Computed values

compound  space group  system  method  remark  average volume per atom [Å3/atom]  measured
TiCoIrAg  P4222  -  r2SCAN meta-GGA  doubtful  14.7  -
ordered PbS0.5Te0.5  C2/m, no. 12  -  DFT-LDA  -  28.6  -
Y-Rh-Zn compound YRh2Zn3  P6/mmm, no. 191  -  r2SCAN meta-GGA  -  16.5  -
Ba-Cd-Cu-Zn compound Ba8Cd3Cu3Zn2  P1, no. 1  -  r²SCAN+D3(BJ)-ATM  -  35.4  -
thortveitite-type cobalt pyrophosphate  -  -  r2SCAN meta-GGA  -  10.7  volume = 11.36 Å³/atom (298 K, diffraction)
Ag3VO4  P-43m  -  optPBE-vdW  -  15.9  Ag3VO4 (C2/c): volume = 14.55 Å³/atom (153 K, diffraction)
Sc5SbS4Te5  P3m1, no. 156  -  rev-vdW-DF2  -  26.3  -
Sn2Si4C5Ge  Pmm2  at 5 GPa  HSE06 hybrid DFT  -  13.0  -
TaSi2C3  P3m1, no. 156  at 6 GPa  MACE-MPA-0 (machine-learned potential)  -  11.4  -
Ni3Ag6Sn2Bi  P3m1  -  DFT (PBEsol)  -  17.0  -
YScN2 (yttrium scandium nitride)  C2, no. 5  -  PET-MAD-S 1.6 (machine-learned potential)  -  13.1  -
Cs2PbCrCl6 (cesium lead chromium chloride)  Fm-3m, no. 225  spins alternating (101) planes  DFT (PBEsol)  -  29.2  -
TlSe-type In0.5Ga0.5Se  -  +0.8% uniaxial strain along [110]  PET-OMAD-S (machine-learned potential)  -  24.7  -
Mg2AgAlSe4  I-42m  -  r2SCAN meta-GGA  -  25.5  -
Ti-Ta-Al compound Ti4TaAl5  P4/mmm, no. 123  -0.8% biaxial strain in the (001) plane  DFT (PBEsol)  -  15.8  -
Ta3ZrW2C3 (tantalum zirconium tungsten carbide)  P3m1, no. 156  -  BEEF-vdW  -  13.9  -
Al13C2 (aluminum carbide)  R-3m, no. 166  -  SCAN+rVV10  -  20.4  -
rutile-type tantalum dioxide  -  -  r2SCAN meta-GGA  -  11.7  TaO2 (I41/a): volume = 11.31 Å³/atom (diffraction)
Li3AcSb2 (lithium actinium antimonide)  P-3m1, no. 164  -  PET-OMat-S (machine-learned potential)  -  24.6  -
Hf3Zr2RuN6  P3m1  -  HSE06 hybrid DFT  -  11.9  -
FrCsMnF5 (francium cesium manganese fluoride)  Pmmm, no. 47  -  HSE06 hybrid DFT  -  23.0  -
Sc6Zn6SnGe2  C2/m  -  DFT (PBEsol)  -  17.6  -
BaCo2Si (barium cobalt silicide)  P63/mmc, no. 194  -  DFT-LDA  -  18.7  -
GaTi2N MAX phase  -  +1.6% uniaxial strain along [1-100]  PET-MAD-S 1.6 (machine-learned potential)  -  13.1  -